Calculated properties

We ran HSE on Al2ZnAs2Te in C2221, #20 and found that its computed smallest valence-to-conduction band separation at the same k-point is 2.29 eV and its computed band-gap energy (incl. SOC) is 2.13 eV.
We ran r2SCANh on Lu2Se3 in R-3c and found that its magnetic moment per atom is 0.00 μB per atom.
We ran HSE on SnTiHf2O8 in P2, #3 and found that its computed smallest valence-to-conduction band separation at the same k-point is 5.08 eV.
When YCa2NaO4 in I-42m, #121 is calculated with r²SCAN, the bulk modulus B is 106 GPa.
When Ga2MgGeP4 in I-42m, #121 is calculated with r²SCAN, the D_calc is 3.54 g/cm³, the energy relative to competing phases is 18 meV/atom and the E_coh is 3.55 eV/atom.
When MoTi15Pb8O40(20-1) surface in Cm, #8 is calculated with r²SCAN (remark: may be polar), the surface energy per unit area is 0.83 J/m2.
When BiSbO7Se in R-3, #148 is calculated with r2SCAN+rVV10, the magnetic moment per atom is 0.00 μB per atom.
We ran r²SCAN on AlCsAs2Se5(20-1) surface in P1, #1 (remark: may be polar) and found that its surface energy per unit area is 0.36 J/m2.
We ran r²SCAN on NiMgGe2O6 in C2/c, #15 and found that its shear modulus G is 71 GPa and its Young's modulus is 182 GPa.
We ran r²SCAN on MgGeN2 in P-6 and found that its magnetic moment per atom is 0.00 μB per atom.
We ran r²SCAN on Ti3Ge in I4/mmm, #139 and found that its site magnetic moment (max.) is 0.65 Bohr magnetons, its net magnetization is 0.00 T, its absolute value of the spin polarization at EF is 0.00 % and its energy advantage of parallel spin alignment over the best alternative arrangement is -12 meV per magnetic atom.
When a H interstitial (H_i) in NbAlO3 in P-6m2, #187 is calculated with r2SCAN, against HSE06's band edges, the donor transition level below the conduction band minimum is 0.95 eV, the deepest defect level measured from the nearest band edge is 0.94 eV, the acceptor level above the VBM is 0.94 eV and the formation energy of interstitial H⁺ with the Fermi level at the valence band maximum is 1.39 eV.
When AlCoCaSrO5 in P212121, #19 is calculated with r²SCAN, the magnetic moment per atom is 0.00 μB per atom.
We ran r²SCAN on Tl4UO5 in I4/m and found that its ΔHf is -1.82 eV/atom.
When Na3CuF6 in R-3 is calculated with r2SCAN+U, the ΔHf is -2.49 eV/atom.
We ran the Hubbard-I limit (on PBEsol, with multiplets scaled to measurement) on Dy2O2(CN2) in P-3m1 and found that its Hubbard-I f-ion valence is 3 and its energy cost of promoting an electron from the occupied bands into the f states within Hubbard-I is 5.6 eV.
When ZrCrSc2Ge4Se12 in C2, #5 is calculated with r2SCAN+rVV10, the ΔHf is -0.90 eV/atom.
We ran r²SCAN on Nb2AlLi7O10 in P2/c, #13 and found that its D_calc is 3.84 g/cm³, its energy relative to competing phases is 41 meV/atom and its E_coh is 5.45 eV/atom.
We ran r²SCAN on ordered Ba0.5Ca0.5H2(111) surface in P21/m, #11 and found that its surface energy per unit area is 0.39 J/m2.
When a neutral missing N atom (V_N) in TaMnN2 in Cmcm, #63 is calculated with r²SCAN, the vacancy-induced change in total magnetic moment is 0.25 Bohr magnetons.
We ran a learned potential, on slabs that it relaxed and DFT didn't on Ni2FeO5B ludwigite and found that its Wulff-averaged surface energy from slabs optimized by a machine learning interatomic potential without DFT relaxation is 1.58 J/m2, its area fraction of the dominant facet family in the Wulff shape (MLIP-relaxed slabs, no DFT relaxation) is 38 %, its flatness of the Wulff polyhedron based on surface slabs relaxed only with a machine-learned force field is 1.29, its elongation of the Wulff construction from slabs optimized with a machine learning interatomic potential but not with DFT is 1.24 and its equilibrium morphology sphericity (slabs optimised by ML potential, not by DFT) is 0.89.
We ran r²SCAN on Os2TaZr in Fm-3m, #225 and found that its volume is 16.6 Å^3/atom.
We ran r²SCAN on a neutral missing O atom (V_O) in Ta4Zn2AcBa5O18 in P2/m, #10 (O-rich) and found that its formation enthalpy is 5.72 eV.
When monocalcium aluminate in R-3m, #166 is calculated with r²SCAN, the D_calc is 3.34 g/cm³, the energy relative to competing phases is 198 meV/atom and the E_coh is 6.08 eV/atom. Measurements on CaAl2O4 (monoclinic, P21/c) find a density of 2.98 g/cm³ (298 K).
We ran HSE on Bi2O3 in P-1 and found that its computed smallest valence-to-conduction band separation at the same k-point is 3.60 eV. When Bi2O3 (β, tetragonal, P-421c) is measured, the band gap is 2.58 eV.
We ran r²SCAN on Ta5Nb2Te in P21/c and found that its D_calc is 12.09 g/cm³, its energy relative to competing phases is 66 meV/atom, its E_coh is 6.93 eV/atom and its DOS at EF is 0.99 per eV per atom.
We ran r²SCAN on Re3MgCa2 in P63/mmc, #194 and found that its volume is 19.4 Å^3/atom.
When W3TaB4 in Pmm2, #25 is calculated with r²SCAN, the volume is 10.6 Å^3/atom.
We ran r²SCAN on Ga3Ni2Co in P-3m1, #164 and found that its shear modulus G is 63 GPa and its Young's modulus is 168 GPa.
When IrRhSe3 in Pna21, #33 is calculated with r²SCAN, the volume is 18.4 Å^3/atom.
When OsCr23O72 in Pm, #6 is calculated with r2SCAN+rVV10, the volume is 13.7 Å^3/atom.
We ran r²SCAN on the (001) surface of SrCrO4 in I41/a (no spin) and found that its surface energy per unit area is 0.47 J/m2.